DFT results

* HfSe in P63/mmc, #194: r2SCAN meta-GGA N(E) within ~0.4 eV of EF 0.294 states/eV per atom
* RbLiBr2 in P4/nmm, #129: HSE06 hybrid DFT heat of formation -1.82 eV/atom
* SrSiAsP in I212121, #24: DFT (PBEsol) heat of formation -0.66 eV/atom
* tetragonal GeO2: DFT-LDA εs 13.2 [measured: static permittivity = 14.5 (single crystal, in the basal plane, infrared reflectance)]
* Y2PtAl3 in R-3m, #166: MACE-MPA-0 (machine-learned potential) (remark: without LO-TO splitting) top zone-centre optical mode 330 cm⁻¹
* GeSi5C6 in P31m, #157: PET-MAD-S 1.6 (machine-learned potential) volume per atom 10.6 Å³/atom
* ZrSiN2O in Cc: MVS (remark: doubtful) harmonic average of the effective mass of holes over crystal directions 2.084 m₀
* Cu2CdHfSe2Te2 in Fmm2, #42: MACE-MPA-0 (machine-learned potential) G_Hill 11.06 GPa, VRH-averaged elastic modulus E 30.53 GPa, isotropic Poisson ratio (VRH) 0.380, longitudinal wave speed cL in a polycrystal 3.046 km s⁻¹, vt (polycrystal) 1.339 km s⁻¹, θD from the mean sound velocity 148.3 K
* LaIrNi in Imma, #74: HSE06 hybrid DFT calculated bandgap 0.00 eV
* Rb2ThAu2Te4 in C2/m, #12: r2SCAN meta-GGA volume per atom 36.6 Å³/atom
* PdNiGe2Si2 in R-3m, #166: DFT-LDA (remark: doubtful: it includes the strain energy of another functional's geometry) heat of formation -0.26 eV/atom
* HfZr2O6 in P-31m, #162: HSE06+BSE binding energy of the first direct exciton 0.602 eV, lowest bright exciton energy 4.648 eV, refractive index at 589 nm including excitonic effects 2.199